How well do first-principles methods describe P3N3F6 (Pnma)?

### Volume
| source | value | notes |
|---|---|---|
| r²SCAN | 14.99 Å³/atom | calculated |
| r²SCAN+rVV10 | 13.82 Å³/atom | calculated |
| measured | 15.39 Å³/atom | diffraction |
| measured | 15.15 Å³/atom | 193 K, diffraction |

### Density
| source | value | notes |
|---|---|---|
| r²SCAN | 2.3 g/cm³ | calculated |
| r²SCAN+rVV10 | 2.49 g/cm³ | calculated |
| measured | 2.237 g/cm³ | orthorhombic, 293 K |
| measured | 2.26 g/cm³ | orthorhombic, X-ray diffraction |